{"compound": "NiCu4Sb2", "space_group": "R-3m", "method": "r²SCAN", "average volume per atom [Å³ per atom]": 18}
{"compound": "LaReBeB3(110) slab", "space_group": "Pbam", "method": "r²SCAN", "workfunction [eV]": 2.8}
{"compound": "Mn2FeRh4Sn", "space_group": "Pmmn", "method": "r²SCAN", "mass density [g/cm^3]": 9.92, "E_hull (compound itself excluded from the hull) [meV atom⁻¹]": 14, "crystal binding energy relative to isolated atoms [eV atom⁻¹]": 4.98, "density of states at the Fermi energy [per eV per atom]": 0.14}
{"compound": "lithium digermanate (Li2Ge2O5)", "space_group": "Ccc2", "method": "r²SCAN+rVV10", "mass density [g/cm^3]": 3.57, "E_hull (compound itself excluded from the hull) [meV atom⁻¹]": 60, "crystal binding energy relative to isolated atoms [eV atom⁻¹]": 4.88}
{"compound": "CuBe3AlO5", "space_group": "P63mc", "method": "r²SCAN", "average volume per atom [Å³ per atom]": 8}
{"compound": "Ta6CN2(21-31) slab", "space_group": "P-31m", "method": "PBEsol", "surface energy [J/m²]": 3.2}
{"compound": "ThFe2B2(111) slab", "space_group": "Fddd", "system": "no spin", "method": "r²SCAN", "surface energy [J/m²]": 1.9}
{"compound": "Ba5PtSe4", "space_group": "I4/m", "method": "HSE06", "calculated direct band gap [eV]": 3.10, "bandgap calculated with spin–orbit coupling (SOC) [eV]": 2.86}
{"compound": "MoOsIrPt", "space_group": "P2/m", "method": "LDA", "formation enthalpy [eV atom⁻¹]": -0.2}
{"compound": "Cs2Zr9C6Bi2Te2", "space_group": "R-3", "method": "r²SCAN", "formation enthalpy [eV atom⁻¹]": -0.9}
{"compound": "ZrTiSi", "space_group": "P4/nmm", "method": "r²SCAN", "mass density [g/cm^3]": 5.22, "E_hull (compound itself excluded from the hull) [meV atom⁻¹]": 9, "crystal binding energy relative to isolated atoms [eV atom⁻¹]": 5.85, "density of states at the Fermi energy [per eV per atom]": 0.47}
{"compound": "CsYbGaSe3(112) slab", "space_group": "Cmcm", "method": "r²SCAN", "remark": "perhaps lowered by a distortion", "surface energy [J/m²]": 0.4}
{"compound": "Y2Be2SiO7", "space_group": "P21", "system": "site: Y1", "method": "an estimate of Ce³⁺'s light (PBEsol ΔSCF and a learned potential's force constants, scaled to measurement)", "estimated Ce³⁺ 5d→4f emission energy [eV]": 2.87}
{"compound": "K2BaAl3Si3", "space_group": "P63/mcm", "system": "face: (0 0 1)", "method": "r²SCAN", "weighted surface energy γ̄ (Wulff shape) [J/m²]": 0.73, "flatness of the equilibrium crystal shape": 1.26, "elongation of the Wulff polyhedron": 1, "degree of sphericity of the equilibrium crystal habit": 0.95, "E_f of a 5 nm nanoparticle [eV atom⁻¹]": -0.053, "A({0001})/A_total from the Wulff construction [%]": 15}
{"compound": "Al5O6(AsO4)", "space_group": "P1", "system": "neutral O vacancy, O-rich", "method": "r²SCAN", "E_form [eV]": 2.6}
{"compound": "CsCl-type rhodium aluminide", "method": "r²SCAN", "formation enthalpy [eV atom⁻¹]": -1.2, "measured": "formation enthalpy = -212.7 kJ/mol (powder, direct synthesis calorimetry)"}
{"compound": "hafnium silicon selenide (HfSiSe)", "space_group": "P4/nmm", "method": "r²SCAN+rVV10", "K_0 [GPa]": 110}
{"compound": "Ni25Ge5BTe9", "space_group": "I4", "method": "a learned potential, on a structure that the potential relaxed and DFT didn't", "mean atomic volume of the structure optimised with a machine-learned potential and not with DFT [Å³ per atom]": 15.75, "formation energy from a machine-learning potential on its own relaxed structure without DFT relaxation [eV atom⁻¹]": -0.264, "MLIP energy above competing phases (MLIP-relaxed structure, no DFT relaxation) [meV atom⁻¹]": 46}
{"compound": "Ca4P2O", "space_group": "I4/mmm", "method": "r²SCAN", "modulus of rigidity [GPa]": 49, "Young's modulus [GPa]": 117}
{"compound": "chromium arsenate (CrAsO4)", "space_group": "Cmcm", "method": "r²SCAN", "largest atom-resolved magnetic moment [μB]": 2.38, "magnetization [T]": 0.00, "ferromagnetic stabilization energy relative to the lowest competing magnetic order [meV per magnetic atom]": -12}
{"compound": "TiV2Tc2", "space_group": "I4/mmm", "system": "(100) surface", "method": "r²SCAN", "workfunction [eV]": 4.0}
{"compound": "Co3PtCu2", "space_group": "P-3m1", "method": "r²SCAN", "remark": "the magnetic order is undecided", "magnetization M [μB per atom]": 1.0}
{"compound": "CaPd2Zn4", "space_group": "P42/mnm", "system": "(100) surface", "method": "the study of adsorption in HSE06 (starting from r²SCAN's structures)", "H adsorption energy (HSE06) [eV]": -0.22, "adsorption energy E_ads of CO calculated with the HSE06 hybrid functional [eV]": -0.77, "difference in adsorption energy (H minus CO) at the HSE06 level [eV]": 0.55}
{"compound": "Cu2MoO4", "space_group": "R-3", "system": "(21-31) surface, on: cation", "method": "r²SCAN+U", "cation-site CO adsorption energy [eV]": -1.39, "cation-site H2O adsorption energy [eV]": -0.75, "E_ads(CO) − E_ads(H2O) on a metal or metalloid ion [eV]": -0.64}